crystal	space group	case	method	result	observed
Ti2SSe3	-	two-dimensional crystal	DFT-PBE	work function 5.31 eV	-
cubic HfO2	-	-	DFT-PBE	calculated band gap 3.94 eV	HfO2 (phase not stated): band gap = 6.0 eV (gate dielectric)
rock-salt HfC	Fm-3m	-	DFT (LDA)	mean density of states in a window of roughly ±0.2 eV centred on E_F 0.142 states/eV per atom; Voigt–Reuss–Hill shear modulus 200.6 GPa; Hill Young's modulus E_H 482.1 GPa; c11 582.5 GPa; c12 112.7 GPa; c44 180.5 GPa	shear modulus = 179 GPa (ceramic, 298 K, self-bonded sintered compact), Young's modulus = 414 GPa, C11 = 500 GPa (B1 NaCl, 298 K), C12 = 114 GPa (B1 NaCl, 298 K), C44 = 180 GPa
AgLiO	No. 123	-	revPBE	formation enthalpy -0.81 eV atom⁻¹	-